Simulation summary

Q: What does r²SCAN give for TiSb (P6/mmm)?
A: The electron-phonon resistivity at 300 K along the direction of highest conductivity is 32.19 μΩ-cm, the electrical resistivity anisotropy ratio (max/min) is 1.95, the ρph(77 K) from Ziman's formula with r2SCAN is 5.55 μΩ-cm, the phonon-limited temperature coefficient of resistivity α (r2SCAN, 300 K) is 0.37 % per K, the Drude relaxation time at 300 K (r2SCAN) is 13.0 fs and the unscreened plasma frequency ωp from the r²SCAN functional is 3.13 eV.

Task: estimate the PBEsol result for Ta5Mo2Re (No. 123).
Answer: electron-phonon resistivity at 300 K along the direction of highest conductivity 5.18 μΩ-cm, electrical resistivity anisotropy ratio (max/min) 2.37 and square-wire resistivity ρ (w = 8 nm, T = 300 K) 13.4 μΩ-cm

Task: estimate the r²SCAN result for CoTe2 (No. 166).
Answer: electron-phonon resistivity at 300 K along the direction of highest conductivity 31.02 μΩ-cm, electrical resistivity anisotropy ratio (max/min) 6.45, ρph(77 K) from Ziman's formula with r2SCAN 8.18 μΩ-cm, phonon-limited temperature coefficient of resistivity α (r2SCAN, 300 K) 0.352 % per K, Drude relaxation time at 300 K (r2SCAN) 8.1 fs and unscreened plasma frequency ωp from the r²SCAN functional 3.74 eV

Q: What does PBEsol give for B2 ThSe?
A: The electron-phonon resistivity at 300 K along the direction of highest conductivity is 5.04 μΩ-cm, the electrical resistivity anisotropy ratio (max/min) is 1.00, the phonon-limited electrical resistivity at 77 K from the Ziman formula is 0.88 μΩ-cm, the phonon-limited temperature coefficient of resistivity α (300 K) is 0.35 % per K, the Drude transport lifetime τtr at T = 300 K is 40.4 fs and the PBEsol plasma energy is 4.90 eV.

Task: estimate the PBEsol result for NbN (P-62m).
Answer: electron-phonon resistivity at 300 K along the direction of highest conductivity 15.16 μΩ-cm, electrical resistivity anisotropy ratio (max/min) 1.09, phonon-limited electrical resistivity at 77 K from the Ziman formula 1.02 μΩ-cm, phonon-limited temperature coefficient of resistivity α (300 K) 0.46 % per K, Drude transport lifetime τtr at T = 300 K 32.0 fs and PBEsol plasma energy 3.13 eV
In the lab, NbN (Fm-3m) shows a plasma energy of 9.15 eV (film, Drude-Lorentz fit to a published dielectric function).

Q: What does r²SCAN give for NbCoP2 (No. 194)?
A: The electron-phonon resistivity at 300 K along the direction of highest conductivity is 13.58 μΩ-cm, the electrical resistivity anisotropy ratio (max/min) is 1.90, the ρph(77 K) from Ziman's formula with r2SCAN is 1.67 μΩ-cm, the phonon-limited temperature coefficient of resistivity α (r2SCAN, 300 K) is 0.41 % per K, the Drude relaxation time at 300 K (r2SCAN) is 15.9 fs and the unscreened plasma frequency ωp from the r²SCAN functional is 3.94 eV.

Q: What does PBEsol give for SrPdSb (P-6m2)?
A: The electron-phonon resistivity at 300 K along the direction of highest conductivity is 16.57 μΩ-cm, the electrical resistivity anisotropy ratio (max/min) is 4.65, the phonon-limited electrical resistivity at 77 K from the Ziman formula is 4.85 μΩ-cm, the phonon-limited temperature coefficient of resistivity α (300 K) is 0.34 % per K, the Drude transport lifetime τtr at T = 300 K is 10.1 fs and the PBEsol plasma energy is 4.64 eV.

Task: estimate the PBEsol result for SrNiP (P63/mmc).
Answer: electron-phonon resistivity at 300 K along the direction of highest conductivity 15.43 μΩ-cm, electrical resistivity anisotropy ratio (max/min) 29.43 and square-wire resistivity ρ (w = 8 nm, T = 300 K) 23.2 μΩ-cm

Task: estimate the PBEsol result for La2LuSn (P4/mmm).
Answer: electron-phonon resistivity at 300 K along the direction of highest conductivity 63.50 μΩ-cm, electrical resistivity anisotropy ratio (max/min) 1.13, phonon-limited electrical resistivity at 77 K from the Ziman formula 15.17 μΩ-cm, phonon-limited temperature coefficient of resistivity α (300 K) 0.341 % per K, Drude transport lifetime τtr at T = 300 K 5.4 fs and PBEsol plasma energy 3.61 eV

Task: estimate the r²SCAN result for SrPtAs (P63/mmc).
Answer: electron-phonon resistivity at 300 K along the direction of highest conductivity 33.35 μΩ-cm

Q: What does PBEsol give for Hf2GaSb3 (No. 115)?
A: The electron-phonon resistivity at 300 K along the direction of highest conductivity is 19.73 μΩ-cm, the electrical resistivity anisotropy ratio (max/min) is 4.69, the phonon-limited electrical resistivity at 77 K from the Ziman formula is 4.82 μΩ-cm, the phonon-limited temperature coefficient of resistivity α (300 K) is 0.352 % per K, the Drude transport lifetime τtr at T = 300 K is 11.1 fs and the PBEsol plasma energy is 4.05 eV.

Q: What does PBEsol give for B1 ScAs?
A: The electron-phonon resistivity at 300 K along the direction of highest conductivity is 14.20 μΩ-cm, the electrical resistivity anisotropy ratio (max/min) is 1.00, the phonon-limited electrical resistivity at 77 K from the Ziman formula is 1.40 μΩ-cm, the phonon-limited temperature coefficient of resistivity α (300 K) is 0.39 % per K, the Drude transport lifetime τtr at T = 300 K is 35.0 fs and the PBEsol plasma energy is 3.14 eV.

Task: estimate the PBEsol result for Mg6HgCd2 (No. 189).
Answer: electron-phonon resistivity at 300 K along the direction of highest conductivity 9.18 μΩ-cm, electrical resistivity anisotropy ratio (max/min) 1.11, phonon-limited electrical resistivity at 77 K from the Ziman formula 1.80 μΩ-cm, phonon-limited temperature coefficient of resistivity α (300 K) 0.36 % per K, Drude transport lifetime τtr at T = 300 K 15.3 fs and PBEsol plasma energy 5.71 eV

Q: What does PBEsol give for Na3Ir4As4 (No. 217)?
A: The electron-phonon resistivity at 300 K along the direction of highest conductivity is 50.02 μΩ-cm, the electrical resistivity anisotropy ratio (max/min) is 1.00, the phonon-limited electrical resistivity at 77 K from the Ziman formula is 8.52 μΩ-cm, the phonon-limited temperature coefficient of resistivity α (300 K) is 0.36 % per K, the Drude transport lifetime τtr at T = 300 K is 12.9 fs and the PBEsol plasma energy is 2.76 eV.

Task: estimate the PBEsol result for MgPt (No. 123).
Answer: electron-phonon resistivity at 300 K along the direction of highest conductivity 2.11 μΩ-cm, electrical resistivity anisotropy ratio (max/min) 1.39, phonon-limited electrical resistivity at 77 K from the Ziman formula 0.49 μΩ-cm, phonon-limited temperature coefficient of resistivity α (300 K) 0.36 % per K, Drude transport lifetime τtr at T = 300 K 36.9 fs and PBEsol plasma energy 7.16 eV

Task: estimate the PBEsol result for Ba2Pt (R-3m).
Answer: electron-phonon resistivity at 300 K along the direction of highest conductivity 21.32 μΩ-cm, electrical resistivity anisotropy ratio (max/min) 1.22, phonon-limited electrical resistivity at 77 K from the Ziman formula 5.22 μΩ-cm, phonon-limited temperature coefficient of resistivity α (300 K) 0.34 % per K, Drude transport lifetime τtr at T = 300 K 31.9 fs and PBEsol plasma energy 2.60 eV

Task: estimate the PBEsol result for LaNiCuGe2 (I-4m2).
Answer: electron-phonon resistivity at 300 K along the direction of highest conductivity 11.33 μΩ-cm, electrical resistivity anisotropy ratio (max/min) 1.85, phonon-limited electrical resistivity at 77 K from the Ziman formula 2.98 μΩ-cm, phonon-limited temperature coefficient of resistivity α (300 K) 0.35 % per K, Drude transport lifetime τtr at T = 300 K 11.9 fs and PBEsol plasma energy 5.02 eV

Q: What does r²SCAN give for Hf4Sn2B2C (R-3m)?
A: The electron-phonon resistivity at 300 K along the direction of highest conductivity is 13.60 μΩ-cm, the electrical resistivity anisotropy ratio (max/min) is 1.99, the ρph(77 K) from Ziman's formula with r2SCAN is 2.45 μΩ-cm, the phonon-limited temperature coefficient of resistivity α (r2SCAN, 300 K) is 0.389 % per K, the Drude relaxation time at 300 K (r2SCAN) is 12.2 fs and the unscreened plasma frequency ωp from the r²SCAN functional is 4.96 eV.

Task: estimate the PBEsol result for Na3Tl2 (No. 166).
Answer: electron-phonon resistivity at 300 K along the direction of highest conductivity 29.64 μΩ-cm, electrical resistivity anisotropy ratio (max/min) 2.71, phonon-limited electrical resistivity at 77 K from the Ziman formula 8.99 μΩ-cm, phonon-limited temperature coefficient of resistivity α (300 K) 0.34 % per K, Drude transport lifetime τtr at T = 300 K 6.2 fs and PBEsol plasma energy 4.58 eV

Q: What does PBEsol give for Cu6Sb (P4/mmm)?
A: The electron-phonon resistivity at 300 K along the direction of highest conductivity is 6.05 μΩ-cm, the electrical resistivity anisotropy ratio (max/min) is 1.34, the phonon-limited electrical resistivity at 77 K from the Ziman formula is 1.42 μΩ-cm, the phonon-limited temperature coefficient of resistivity α (300 K) is 0.35 % per K, the Drude transport lifetime τtr at T = 300 K is 12.9 fs and the PBEsol plasma energy is 7.22 eV.

Q: What does PBEsol give for Co3AuN (No. 221)?
A: The electron-phonon resistivity at 300 K along the direction of highest conductivity is 19.63 μΩ-cm, the mean current spin polarization ⟨P⟩ (e-ph scattering only) is 27 %, the magnitude of the mean phonon-limited current spin polarization is 27 % and the max. current spin polarization P_max over all directions (e–ph scattering only) is 27 %.

Q: What does PBEsol give for Rh2FeIn (No. 225)?
A: The electron-phonon resistivity at 300 K along the direction of highest conductivity is 7.14 μΩ-cm, the mean current spin polarization ⟨P⟩ (e-ph scattering only) is 96 %, the magnitude of the mean phonon-limited current spin polarization is 96 % and the max. current spin polarization P_max over all directions (e–ph scattering only) is 96 %.

Q: What does PBEsol give for Li2PtGa (No. 216)?
A: The electron-phonon resistivity at 300 K along the direction of highest conductivity is 8.46 μΩ-cm, the electrical resistivity anisotropy ratio (max/min) is 1.00 and the square-wire resistivity ρ (w = 8 nm, T = 300 K) is 21.0 μΩ-cm.

Task: estimate the PBEsol result for ThCr2Si2-type LaCo2Si2 (No. 139).
Answer: electron-phonon resistivity at 300 K along the direction of highest conductivity 11.35 μΩ-cm, electrical resistivity anisotropy ratio (max/min) 2.29 and square-wire resistivity ρ (w = 8 nm, T = 300 K) 18.0 μΩ-cm

Task: estimate the PBEsol result for Hf2TcPd (No. 225).
Answer: electron-phonon resistivity at 300 K along the direction of highest conductivity 13.71 μΩ-cm, electrical resistivity anisotropy ratio (max/min) 1.00, phonon-limited electrical resistivity at 77 K from the Ziman formula 2.35 μΩ-cm, phonon-limited temperature coefficient of resistivity α (300 K) 0.35 % per K, Drude transport lifetime τtr at T = 300 K 12.0 fs and PBEsol plasma energy 5.46 eV

Q: What does PBEsol give for La2AlSi (No. 38)?
A: The electron-phonon resistivity at 300 K along the direction of highest conductivity is 51.51 μΩ-cm, the electrical resistivity anisotropy ratio (max/min) is 2.15, the phonon-limited electrical resistivity at 77 K from the Ziman formula is 14.22 μΩ-cm, the phonon-limited temperature coefficient of resistivity α (300 K) is 0.35 % per K, the Drude transport lifetime τtr at T = 300 K is 7.1 fs and the PBEsol plasma energy is 3.05 eV.

Q: What does PBEsol give for ordered K0.5Na0.5GaAl (No. 99)?
A: The electron-phonon resistivity at 300 K along the direction of highest conductivity is 32.41 μΩ-cm, the electrical resistivity anisotropy ratio (max/min) is 5.03, the phonon-limited electrical resistivity at 77 K from the Ziman formula is 8.55 μΩ-cm, the phonon-limited temperature coefficient of resistivity α (300 K) is 0.35 % per K, the Drude transport lifetime τtr at T = 300 K is 6.0 fs and the PBEsol plasma energy is 4.29 eV.

Q: What does PBEsol give for LiMgPt2 (P-6m2)?
A: The electron-phonon resistivity at 300 K along the direction of highest conductivity is 5.22 μΩ-cm, the electrical resistivity anisotropy ratio (max/min) is 1.39, the phonon-limited electrical resistivity at 77 K from the Ziman formula is 1.05 μΩ-cm, the phonon-limited temperature coefficient of resistivity α (300 K) is 0.36 % per K, the Drude transport lifetime τtr at T = 300 K is 17.6 fs and the PBEsol plasma energy is 6.95 eV.

Q: What does PBEsol give for ZrCuSn (No. 186)?
A: The electron-phonon resistivity at 300 K along the direction of highest conductivity is 23.06 μΩ-cm, the electrical resistivity anisotropy ratio (max/min) is 4.90, the phonon-limited electrical resistivity at 77 K from the Ziman formula is 8.61 μΩ-cm, the phonon-limited temperature coefficient of resistivity α (300 K) is 0.35 % per K, the Drude transport lifetime τtr at T = 300 K is 13.0 fs and the PBEsol plasma energy is 2.77 eV.

Task: estimate the PBEsol result for ThPaPt4 (I4mm).
Answer: electron-phonon resistivity at 300 K along the direction of highest conductivity 5.86 μΩ-cm, electrical resistivity anisotropy ratio (max/min) 2.61, phonon-limited electrical resistivity at 77 K from the Ziman formula 1.42 μΩ-cm, phonon-limited temperature coefficient of resistivity α (300 K) 0.348 % per K, Drude transport lifetime τtr at T = 300 K 57.3 fs and PBEsol plasma energy 3.40 eV

Task: estimate the r²SCAN result for Yb2SnGe2 (No. 127).
Answer: electron-phonon resistivity at 300 K along the direction of highest conductivity 38.24 μΩ-cm

Task: estimate the PBEsol result for fcc NiH.
Answer: electron-phonon resistivity at 300 K along the direction of highest conductivity 4.18 μΩ-cm, electrical resistivity anisotropy ratio (max/min) 1.00, phonon-limited electrical resistivity at 77 K from the Ziman formula 0.32 μΩ-cm, phonon-limited temperature coefficient of resistivity α (300 K) 0.56 % per K, Drude transport lifetime τtr at T = 300 K 34.9 fs and PBEsol plasma energy 5.80 eV